Simulation summary

Formula & Symmetry & Case & Method & Result & experiment \\
\hline
Co5Al3 & Im-3m, No. 229 & - & OFR2 & density of states within about 0.2 eV of the Fermi energy 0.659 states/eV per atom; spin polarisation near the Fermi level -32.14 %; maximum site-projected spin moment 1.887 Bohr magnetons & - \\
cubic boron nitride & - & uniaxially strained by +2.4% along [001] & TPSS & theoretical minimum direct band gap 8.975 eV & BN (hexagonal (layered), P63/mmc): smallest direct gap = 6.42 eV (film, 300 K, photocurrent excitation spectroscopy) \\
Mg2HgZnSe4 & P3m1 & - & GGA-PBEsol & single-crystal elastic constant C13 36.45 GPa; single-crystal elastic constant C33 86.40 GPa; single-crystal elastic constant C44 13.72 GPa; Poisson's ratio νH in the Hill approximation 0.356; polycrystalline P-wave velocity 3.800 km/s; polycrystalline transverse sound velocity 1.796 km/s & - \\
CaLaS2F & P4/nmm, No. 129 & - & PET-MAD-S 1.6 (machine-learned potential) & V/N 22.8 A^3/atom & - \\
Na5AuO2Te & P4/mmm, No. 123 & - & r²SCAN & theoretical minimum direct band gap 1.965 eV & - \\
CsNaTa2O6 & Fm-3m & - & MACE-MPA-0+D3(BJ) (machine-learned potential) & lowest q = 0 optical phonon frequency ν_opt (minus sign if imaginary) -116.6 cm^-1 & - \\
silicon-III & - & (111) plane strained biaxially by +1% & MS1 & theoretical band gap 0.00 eV & unstrained Si (BC8, Ia-3): band gap = 0.03 eV (direct) \\
zinc silicon nitride (ZnSiN2) & R3m, No. 160 & - & vdW-DF-cx & hole eff. mass (directional harmonic avg.) 0.573 mₑ & - \\
ZrSeS4 & P2/m, No. 10 & - & HSE06+D3(BJ) & theoretical minimum direct band gap 1.535 eV; hole eff. mass (directional harmonic avg.) 0.200 mₑ; Hill shear modulus 29.51 GPa; E_VRH 72.24 GPa; Poisson's ratio νH in the Hill approximation 0.224 & - \\
AuSn & R-3m, No. 166 & - & r²SCAN & density of states within about 0.2 eV of the Fermi energy 0.415 states/eV per atom; Fermi-surface average of vF 13.96 10⁵ m/s; relative energy vs. the P63/mmc polymorph 38.26 meV atom⁻¹ & - \\
Y4S5Te & C2/m, No. 12 & - & GGA-PBEsol & theoretical band gap 0.16 eV & - \\
BaLaCa2Pt & P4/mmm, No. 123 & same cell size and shape as BaSrCa2Pt & GGA-PBEsol & average nearest-neighbor distance 3.113 Å; mean distance between the lanthanum site and the 2 closest atoms 2.968 Å & - \\